DFT results

Calculations on monoclinic Al2 Co1 Ni3 in Cm, #8 with EAM (force field) (remark: doubtful: it relaxed to a cell whose proportions differ from the given one's by over 8%) yield a bulk modulus B0 of 83 GPa. With MACE-MPA-0 (machine-learned potential), we obtain for monoclinic Mg1 Pb2 S4 Sn1 in C2/m, #12 a bulk modulus B0 of 48 GPa. Calculations on rhombohedral Cs1 O2 Sc1 in R-3m, #166 with DFT (r2SCAN) yield a bulk modulus B0 of 102 GPa. Calculations on La4Zn2Al in R-3m with PET-OMat-S (machine-learned potential) yield a bulk modulus B0 of 37 GPa. With PET-MAD-S 1.6 (machine-learned potential), we obtain for orthorhombic Ag1 Au1 Ba2 In1 in Pmmm, #47 ((1,1) superlattice) a bulk modulus B0 of 34 GPa. With SevenNet-0 (machine-learned potential), we obtain for monoclinic Fe1 Mn1 Mo1 V4 W1 in Pm, #6 ((2,2) superlattice) a bulk modulus B0 of 220 GPa. With SevenNet-l3i5 (machine-learned potential), we obtain for orthorhombic ordered Ba₃Sn₀.₅Ge₀.₅O in Pmma, #51 ((2,2) superlattice) a bulk modulus B0 of 38 GPa. Calculations on HfTiCr4 in Pmma (2 + 2 superlattice) with DFT-PBEsol yield a bulk modulus B0 of 209 GPa. With SevenNet-l3i5 (machine-learned potential), we obtain for monoclinic Hf1 N1 Ti1 in P2/m, #10 a bulk modulus B0 of 169 GPa. Calculations on orthorhombic Al1 Cd1 Ga1 Ti1 in Pmmm, #47 ((1,1) superlattice) with DFT (LDA) yield a bulk modulus B0 of 115 GPa. Calculations on trigonal ordered Sr₀.₅Ca₀.₅AgP in P-3m1, #164 with PET-OMAD-S (machine-learned potential) yield a bulk modulus B0 of 62 GPa. Calculations on triclinic Al1 La1 Se1 Te1 in P1, #1 ((2,2) superlattice) with DFT (r2SCAN) yield a bulk modulus B0 of 55 GPa. Calculations on orthorhombic Si2 Ta1 in Fddd, #70 with DFT (r2SCAN) yield a bulk modulus B0 of 176 GPa. Experimentally, Si2 Ta1 (P6422) has a bulk modulus of 192.5 GPa (295 K, resonant ultrasound spectroscopy). Calculations on MoWCr10 in Pmmm (1 + 1 superlattice) with SevenNet-0 (machine-learned potential) yield a bulk modulus B0 of 213 GPa. Calculations on W with DFT (LDA) yield a bulk modulus B0 of 337 GPa. In experiments on it, the bulk modulus is 299 GPa (single crystal, from elastic constants). Calculations on rhombohedral ordered Sr₀.₅Ca₀.₅O in R-3m, #166 ((2,2) superlattice) with DFT-PBEsol yield a bulk modulus B0 of 103 GPa. With PET-OMat-S (machine-learned potential), we obtain for CrGeO2 in R-3m a bulk modulus B0 of 132 GPa. With DFT-PBEsol, we obtain for tetragonal Fe3 Ni1 Pd2 Pt2 in P4/nmm, #129 ((2,2) superlattice) a bulk modulus B0 of 218 GPa. With DFT (r2SCAN), we obtain for wurtzite GaP in P63mc a bulk modulus B0 of 89 GPa. Experiment gives GaP (zincblende, F-43m) a bulk modulus of 88.7 GPa. Calculations on monoclinic Ca1 Cd1 P1 in C2/m, #12 with PET-OMat-S (machine-learned potential) yield a bulk modulus B0 of 49 GPa. With DFT-PBEsol, we obtain for orthorhombic Ga2 Ni1 Ru1 Sc2 in Pmma, #51 ((1,1) superlattice) a bulk modulus B0 of 140 GPa. With DFT-PBEsol, we obtain for rhombohedral C1 Mg1 Zn1 in R-3m, #166 ((2,2) superlattice) a bulk modulus B0 of 117 GPa. With hybrid DFT (HSE06), we obtain for trigonal Ag1 Pt2 in P-3m1, #164 a bulk modulus B0 of 201 GPa. With PET-MAD-S 1.6 (machine-learned potential), we obtain for tetragonal Au1 Pd2 Zn1 in P4/mmm, #123 a bulk modulus B0 of 141 GPa.